Computed values

hybrid DFT (HSE06) run on InSbF₆ (C2/m) finished: length of lattice vector a = 10.28 Å, b = 6.048 Å, lattice constant c = 5.930 Å, ρ = 3.864 g cm⁻³, mean nearest-neighbour distance = 2.101 Å, cell angle beta (conventional cell) = 125.2 deg
HSE06+D3 run on NOCl (Pnma), pressurized to 2 GPa finished: length of lattice vector a = 4.989 Å, b = 3.511 Å, lattice constant c = 11.47 Å, ρ = 2.164 g cm⁻³, mean nearest-neighbour distance = 1.549 Å, shortest bond length from O to its first coordination sphere = 1.113 Å
DFT (r2SCAN) run on Mo4Co3Ni3 (P3m1) finished: length of lattice vector a = 2.656 Å, lattice constant c = 21.23 Å, ρ = 9.430 g cm⁻³, mean nearest-neighbour distance = 2.526 Å
DFT (r2SCAN) run on Cu₃TeF₈ (C222) finished: length of lattice vector a = 5.453 Å, b = 10.02 Å, lattice constant c = 6.590 Å, ρ = 4.338 g cm⁻³, mean nearest-neighbour distance = 2.046 Å
DFT (PBEsol) run on Fe₇Co₂ (P3̄m1) finished: length of lattice vector a = 3.963 Å, lattice constant c = 7.276 Å, ρ = 8.537 g cm⁻³, mean nearest-neighbour distance = 2.416 Å
DFT (PBEsol) run on TaTiCo₆ (Pmm2), +2% (001) biaxial strain finished: length of lattice vector a = 4.138 Å, b = 5.133 Å, lattice constant c = 4.425 Å, ρ = 10.29 g cm⁻³, mean nearest-neighbour distance = 2.451 Å, shortest bond length from Ti to its first coordination sphere = 2.494 Å
DFT (r2SCAN) run on NbCu2CoAl2 (Pmma), -1% uniaxial strain along [010] finished: length of lattice vector a = 4.231 Å, b = 2.815 Å, lattice constant c = 13.12 Å, ρ = 7.074 g cm⁻³, mean nearest-neighbour distance = 2.487 Å, shortest bond length from Cu to its first coordination sphere = 2.448 Å
DFT (r2SCAN) run on BaPd₂As₂ (C2/m), pressurized to 3 GPa (remark: doubtful: a label or description may not fit the structure that was computed) finished: length of lattice vector a = 6.328 Å, b = 6.323 Å, lattice constant c = 10.74 Å
DFT (r2SCAN) run on MoIr₃Al₂ (P4/mmm) finished: length of lattice vector a = 2.887 Å, lattice constant c = 9.991 Å, ρ = 14.48 g cm⁻³, mean nearest-neighbour distance = 2.604 Å
DFT (r2SCAN) run on hexagonal diamond Si (P63/mmc), -3.6% biaxial strain in the (11-20) plane finished: length of lattice vector a = 3.749 Å, lattice constant c = 6.113 Å, ρ = 2.439 g cm⁻³, mean nearest-neighbour distance = 2.300 Å, shortest bond length from Si to its first coordination sphere = 2.300 Å, largest Si–ligand distance in the first coordination shell = 2.330 Å; vs experiment: unstrained Si (α): density 2.33 g/cm³ (298 K); unstrained Si (δ, hP4, P63/mmc): a = 3.8, c = 6.28 Å (metastable, decompressed from β-Si)
DFT (PBEsol) run on Zr₄FeN₂ (Cmcm), FM state finished: length of lattice vector a = 3.243 Å, b = 10.90 Å, lattice constant c = 11.55 Å, ρ = 7.301 g cm⁻³, mean nearest-neighbour distance = 2.293 Å
HSE06+D3 run on C₅H₅ClIN (P2₁/m) finished: length of lattice vector a = 6.899 Å, b = 6.588 Å, lattice constant c = 8.499 Å, ρ = 2.128 g cm⁻³, mean nearest-neighbour distance = 1.243 Å, cell angle beta (conventional cell) = 102.8 deg
DFT (PBEsol) run on AuAg₂Te₂ (C2/m), -1.2% (010) biaxial strain finished: length of lattice vector a = 11.53 Å, b = 5.016 Å, lattice constant c = 9.078 Å, ρ = 9.705 g cm⁻³, mean nearest-neighbour distance = 2.743 Å, shortest bond length from Au to its first coordination sphere = 2.692 Å
r²SCAN+D3(BJ) run on C₁₄H₁₆Cu₂N₈S₄ (P1̄) finished: length of lattice vector a = 7.269 Å, b = 8.354 Å, lattice constant c = 8.775 Å, ρ = 1.941 g cm⁻³, mean nearest-neighbour distance = 1.224 Å, shortest bond length from C to its first coordination sphere = 1.080 Å; vs experiment: a = 7.668, b = 8.251, c = 8.861 Å (100 K, X-ray diffraction, on the paper's own axes)
DFT (r2SCAN) run on ZnSnBi₂ (I4̄2d) finished: length of lattice vector a = 6.504 Å, lattice constant c = 13.12 Å, ρ = 7.203 g cm⁻³, mean nearest-neighbour distance = 2.777 Å
rVV10 run on TlGaSeTe (R3m) finished: length of lattice vector a = 4.201 Å, lattice constant c = 50.01 Å, ρ = 6.266 g cm⁻³, mean nearest-neighbour distance = 2.719 Å
hybrid DFT (HSE06) run on La₂YScO₆ (P2₁/c), -0.8% (001) biaxial strain finished: length of lattice vector a = 5.711 Å, b = 5.896 Å, lattice constant c = 10.10 Å, ρ = 5.979 g cm⁻³, mean nearest-neighbour distance = 2.174 Å, shortest bond length from Y to its first coordination sphere = 2.218 Å
DFT (r2SCAN) run on Nb₂Co₃Cu (R3̄m) finished: length of lattice vector a = 4.794 Å, lattice constant c = 11.46 Å, ρ = 9.311 g cm⁻³, mean nearest-neighbour distance = 2.488 Å
HSE06+D3 run on C4Cl6Ge2O4Ru (P21/c), at 1 GPa finished: length of lattice vector a = 8.209 Å, b = 9.909 Å, lattice constant c = 11.37 Å, ρ = 2.671 g cm⁻³, mean nearest-neighbour distance = 1.663 Å, shortest bond length from O to its first coordination sphere = 1.131 Å; vs experiment: C4Cl6Ge2O4Ru (P21/c): b = 10.025 Å (X-ray diffraction, on the paper's own axes)
hybrid DFT (HSE06) run on beta-FeSi₂, -3% (100) biaxial strain finished: length of lattice vector a = 9.940 Å, b = 7.421 Å, lattice constant c = 7.496 Å, ρ = 5.383 g cm⁻³, mean nearest-neighbour distance = 2.248 Å, shortest bond length from Si to its first coordination sphere = 2.243 Å; vs experiment: FeSi2 (Cmce): a = 9.877, b = 7.8, c = 7.832 Å (300 K, neutron powder diffraction, on the paper's own axes); unstrained FeSi2 (β, Cmce): density 4.929 g/cm³
DFT (r2SCAN) run on Ba3Sr3Ir3Al2Ga (Cm), -0.8% uniaxial strain along [010] finished: length of lattice vector a = 7.525 Å, b = 12.88 Å, lattice constant c = 9.007 Å, ρ = 5.436 g cm⁻³, mean nearest-neighbour distance = 2.890 Å, shortest bond length from Al to its first coordination sphere = 2.480 Å
DFT (r2SCAN) run on WGaP (C2), +1.5% (001) biaxial strain finished: length of lattice vector a = 4.632 Å, b = 9.001 Å, lattice constant c = 6.371 Å, ρ = 10.69 g cm⁻³, mean nearest-neighbour distance = 2.481 Å, shortest bond length from P to its first coordination sphere = 2.427 Å
DFT (r2SCAN) run on InGa₃P₂Sb₂ (Cmm2), P1 site ordering finished: length of lattice vector a = 8.355 Å, b = 8.355 Å, lattice constant c = 5.894 Å, ρ = 5.081 g cm⁻³, mean nearest-neighbour distance = 2.497 Å
DFT (PBEsol) run on MgMnCoPt (F-43m) finished: length of lattice vector a = 5.974 Å, ρ = 10.38 g cm⁻³, mean nearest-neighbour distance = 2.587 Å